DFT-HSE06 predicts that a (110) slab of FeAlO$_{4}$ (space group I4$_{1}$md) (t$_{film}$ = 8.7 Å) (remark: not the ground state) has an electron affinity χ of 7.39 eV.

DFT-HSE06 predicts that a (100) slab of YRh$_{2}$As$_{2}$ (space group P4/nmm) (t$_{film}$ = 6.2 Å) (remark: doubtful: it includes the strain energy of another functional's geometry) has a surface formation energy of 1.13 J m-2.

DFT (LDA) gives a (010) slab of Sc$_{6}$NiZn$_{5}$ (space group Cmmm) (t$_{film}$ = 13.9 Å) (remark: doubtful: it includes the strain energy of another functional's geometry) a surface formation energy of 1.71 J m-2.

DFT-HSE06 predicts that RuPtNi$_{2}$Al$_{2}$ (space group P4mm) has a DOS near E$_{F}$ (about ±0.2 eV) of 0.554 states/eV per atom.

DFT-HSE06 gives Sn substituting for B in Mg3BN3 (space group P4/mmm) (1 in 4) a calculated largest E$_{g}$ near the Fermi energy of 0.457 eV, a calculated ε(lowest unoccupied) − ε(highest occupied) of 0.068 eV, a total spin moment m$_{s}$ of the cell of 1 μ_B and a maximum site-projected spin moment of 0.159 μ_B.

HISS predicts that a two-dimensional (2D) nanosheet of VSnS$_{4}$ (space group C2/m) (2 ML) (remark: doubtful) has an electron affinity χ of 6.28 eV.

r²SCAN+D3(BJ) gives a neutral S vacancy (site 1 of 2) in Sb6S2Se4Te3 (space group P1) (30-atom cell) a calculated largest E$_{g}$ near the Fermi energy of 0.234 eV and a calculated ε(lowest unoccupied) − ε(highest occupied) of 0.234 eV.

DFT (LDA) gives the point defect $\mathrm{Os_{Fe}}$ in FePd$_{5}$Sb (space group P4/mmm) (1 of 4 replaced) (remark: doubtful: it includes the strain energy of another functional's geometry) a substitutional energy of 1.70 eV.

HISS gives a two-dimensional (2D) nanosheet of InGeS$_{3}$ (space group C2/m) (1L) a calculated band gap E$_{g}$ of 2.10 eV.

r²SCAN+D3(BJ) predicts that Ta2Mo2SSe6I (space group Cm) (far pair) has a unit-cell parameter a of 11.73 Å, a cell parameter along the b axis of 6.774 Å, a unit cell dimension c of 14.40 Å and a d$_{min}$(I–I) of 6.794 Å.

GAM gives a neutral H interstitial in NbW5Mo2 (space group C2/m) (24-atom cell) a DOS near E$_{F}$ (about ±0.4 eV) of 0.417 states/eV per atom.

DFT-PBEsol gives La$_{9}$In$_{3}$N$_{2}$ (space group P$\bar{3}$m1) a DOS near E$_{F}$ (about ±0.4 eV) of 0.900 states/eV per atom.

DFT-PBEsol gives a (11$\bar{2}$0) slab of Zr$_{3}$N$_{2}$ (space group R3m) (t$_{film}$ = 4.8 Å) a DOS near E$_{F}$ (about ±0.2 eV) of 0.844 states/eV per atom.

DFT-PBEsol predicts that RuNi$_{3}$SiGe (space group Pm) has a calculated band gap E$_{g}$ of 0.00 eV.

DFT-r2SCAN predicts that a (100) slab of MgAg$_{8}$In$_{2}$ (space group C2/m) (t$_{film}$ = 14.3 Å) has a vacuum work function of 4.14 eV.

DFT-PBEsol gives the point defect $\mathrm{S_{i}}^{0}$ in Zn$_{7}$S$_{4}$Se$_{3}$ (space group Cm) (28 atoms per supercell, pure elements as reference) an E$_{form}$ of 1.93 eV.

PET-MAD-S 1.6 (machine-learned potential) predicts that a (10$\bar{1}$0) slab of Pt$_{3}$Cu (space group R$\bar{3}$m) (t$_{film}$ = 5.5 Å) has a surface formation energy of 2.01 J m-2.

B1WC gives RbKMgH4 (space group I4mm) a calculated largest E$_{g}$ near the Fermi energy of 4.302 eV and a calculated ε(lowest unoccupied) − ε(highest occupied) of 4.302 eV.

DFT-HSE06 gives the point defect $\mathrm{V_{Te}}^{0}$ in a sheet of ZrSeTe (36-atom simulation cell) a calculated largest E$_{g}$ near the Fermi energy of 0.782 eV and a calculated ε(lowest unoccupied) − ε(highest occupied) of 0.000 eV.

r²SCAN+D3(BJ)-ATM+SOC predicts that Cd3ZnSTe3 (space group R3m) has a hole eff. mass (directional harmonic avg.) of 0.174 m_e.

TM gives the point defect $\mathrm{V_{Ti}}^{0}$ in TiMnFe$_{4}$ (space group F$\bar{4}$3m) (24 atoms per supercell, pure elements as reference) (remark: doubtful: it includes the strain energy of another functional's geometry) an E$_{form}$ of 5.60 eV.

r²SCAN+D3(BJ)+SOC predicts that a (010) slab of Ti$_{4}$TaRu (space group C2/m) (t$_{film}$ = 6.7 Å) has a vacuum work function of 4.51 eV.

HISS gives the point defect $\mathrm{Cu_{Si}}^{0}$ in SrMgCu$_{2}$Si$_{2}$ (space group P$\bar{3}$m1) (24-atom simulation cell) a DOS near E$_{F}$ (about ±0.4 eV) of 0.322 states/eV per atom.

r²SCAN+SOC predicts that a (10$\bar{1}$0) slab of Zr$_{3}$PtCu$_{2}$Al$_{3}$ (space group P$\bar{6}$2m) (t$_{film}$ = 5.7 Å) (remark: doubtful: it includes the strain energy of another functional's geometry) has a surface formation energy of 2.26 J m-2.

vdW-DF-cx gives the point defect $\mathrm{Ir_{Sr}}$ in scheelite-type strontium molybdate(VI) (space group I4$_{1}$/a) (1 of 4 replaced) (remark: doubtful) a calculated largest E$_{g}$ near the Fermi energy of 1.452 eV.

DFT-r2SCAN gives the (10-10) surface of MgY3N (space group R-3c) (3.9 Å film) a DOS near E$_{F}$ (about ±0.2 eV) of 0.995 states/eV per atom.

DFT-r2SCAN predicts that a neutral O vacancy (next to 1 Mo and 1 V) in VNbMo2O10 (space group P4mm) (28-atom cell) has a DOS near E$_{F}$ (about ±0.4 eV) of 0.128 states/eV per atom, a DOS spin polarization near E$_{F}$ of 39.10 %, a total spin moment m$_{s}$ of the cell of 3.996 μ_B and a maximum site-projected spin moment of 1.421 μ_B.

DFT (LDA) predicts that NbPtS$_{4}$ (space group P2/m) has an atomic volume of 18.2 Å3/atom.

DFT-HSE06 predicts that the point defect $\mathrm{Cl_{Br}}$ in vacancy-ordered double perovskite cesium hexabromotellurate(IV) (1 of 24 replaced) has a calculated largest E$_{g}$ near the Fermi energy of 2.646 eV and a calculated ε(lowest unoccupied) − ε(highest occupied) of 2.646 eV. Experiment gives undoped Cs2TeBr6 (Fm-3m) an optical gap of 2.2 eV (optical).

DFT (LDA) predicts that ZrAgAl (space group P6$_{3}$/mmc) has a DOS near E$_{F}$ (about ±0.2 eV) of 0.910 states/eV per atom.

DFT-PBEsol gives Mn$_{4}$Co$_{8}$Si$_{3}$Ge (space group Pm$\bar{3}$m) an energy of mixing ΔE$_{mix}$ (reference states: MnCo$_{2}$Si and MnCo$_{2}$Ge, both in space group Fm$\bar{3}$m) of 0.961 meV per atom.

DFT-r2SCAN predicts that the point defect $\mathrm{Ga_{Ge}}$ in Mn$_{4}$Fe$_{2}$GeSi (space group P$\bar{4}$m2) (1 of 4 replaced) (remark: doubtful: the run may have ended in a false, metastable or unconverged electronic or spin state) has a DOS near E$_{F}$ (about ±0.4 eV) of 0.650 states/eV per atom, a DOS spin polarization near E$_{F}$ of -4.77 %, a total spin moment m$_{s}$ of the cell of 63.03 μ_B and a maximum site-projected spin moment of 3.405 μ_B.